Computed values

Measurements on YTaN2O (alloy, Pnma) find a band gap of 2.1 eV (diffuse reflectance).
Q: What does DFT-HSE06 give for YTaN2O [#99]?
A: The computed minimum direct band gap is 2.646 eV.

Q: What does BEEF-vdW give for SrPtAl [#198]?
A: The volume is 26.0 A^3/atom.

Task: estimate the DFT-PBEsol result for CdHgZn3Se5 [#44] ((001) in-plane biaxial strain of +2%).
Answer: volume 25.1 A^3/atom

Task: estimate the r²SCAN+D3(BJ) result for SnPt2SSe5 [#156] ((0001) in-plane biaxial strain of +3%).
Answer: volume 22.5 A^3/atom

Task: estimate the OFR2 result for ZrCu2Pb [P63/mmc] (on the lattice of ZrCu2Sn).
Answer: density of states N(E) averaged over approximately EF ± 0.2 eV 0.245 states/eV per atom

Q: What does DFT-PBEsol give for TiRhCoGe [#160] ((0001)-plane biaxial strain: +1.6%, cell clamped out of plane)?
A: The mean distance to the closest neighbouring atom is 2.551 angstrom, the shortest center-to-vertex distance in the Co coordination polyhedron is 2.531 angstrom and the longest Co bond length in the first coordination shell is 2.623 angstrom.

Task: estimate the DFT-PBEsol result for Ca3GeO5 [#215].
Answer: lowest zone-center optical phonon frequency (negative if imaginary) 152.4 cm⁻¹, ⟨ε∞⟩ 3.609, isotropically averaged refractive index n(λ → ∞) 1.900 and optical birefringence (extraordinary minus ordinary) 0.000

Task: estimate the PBEsol+DMFT result for Ti3GeO [#221] (in the Ti3PbO lattice).
Answer: largest persistent d-electron local moment in the paramagnet 0.605 μB, largest instantaneous d-electron local moment 1.704 μB and quasiparticle mass renormalization 1.679

Task: estimate the MACE-MPA-0 (machine-learned potential) result for CaNiN [#123].
Answer: incompressibility 94 GPa

Task: estimate the DFT-PBEsol result for Sc2Cr2CSi2 [#12] (uniaxial ε_[001] = +3%, ε⊥ = 0).
Answer: computed energy gap 0.00 eV

Q: What does mBEEF give for PaAsSe [#129] (remark: doubtful)?
A: The volume is 21.9 A^3/atom.

Q: What does DFT-PBEsol give for TiCu3Al [#63]?
A: The volume is 12.8 A^3/atom.

Q: What does DFT-HSE06 give for SrCaFeN2 [#12] (uniaxial ε_[100] = -2.25%, ε⊥ = 0)?
A: The mean distance to the closest neighbouring atom is 2.125 angstrom, the shortest center-to-vertex distance in the N coordination polyhedron is 1.885 angstrom and the longest N bond length in the first coordination shell is 1.951 angstrom.

Q: What does PBEsol+U give for ilmenite-type MnGeO3 [#148] ((0001)-plane biaxial strain: -1.5%, cell clamped out of plane)?
A: The net spin moment is 0.00 μB per atom.

Q: What does DFT-r2SCAN give for Ge5Si4C [#44] ((001) in-plane biaxial strain of +1.5%)?
A: The longest Ge bond length in the first coordination shell is 2.413 angstrom and the (001) out-of-plane strain is -1.082 %.

Q: What does PBEsol+SOC give for BaNdV2O5 [#123] (in the BaNdMn2O5 lattice) (remark: doubtful)?
A: The density of states N(E) averaged over approximately EF ± 0.2 eV is 1.139 states/eV per atom.

Experimentally, unstrained Na2O (Fm-3m) has a volume of 14.25 Å³/atom (diffraction).
Q: What does DFT-r2SCAN give for Na2O [#227] ((111) in-plane biaxial strain of -1%)?
A: The volume is 40.6 A^3/atom.

Q: What does DFT (LDA) give for LaPd4Zn [#65]?
A: The density of states N(E) averaged over approximately EF ± 0.2 eV is 0.383 states/eV per atom.

Q: What does rev-vdW-DF2 give for Cu4Sb4Se3STe4 [#6] ((001) in-plane biaxial strain of -3%)?
A: The volume is 24.7 A^3/atom.

Task: estimate the PBEsol+DMFT result for Pd3Ag [Cmmm].
Answer: computed energy gap 0.00 eV

When unstrained Ni3Sn (Pm-3m) is measured, the volume is 13.03 Å³/atom (diffraction).
Q: What does DFT-PBEsol give for L12 Ni3Sn [#221] (uniaxially strained by +1.2% along [001])?
A: The volume is 12.5 A^3/atom.

Q: What does DFT-r2SCAN give for Ba2SnSeS6 [Pmn21]?
A: The electron effective mass m* is 0.30 m_0.

Task: estimate the LAK result for NbWTe4 [#8].
Answer: computed energy gap 0.00 eV

Q: What does vdW-DF-C09 give for pseudobrookite-type Al2TiO5 ((001) in-plane biaxial strain of +2.4%)?
A: The electron effective mass m* is 2.77 m_0.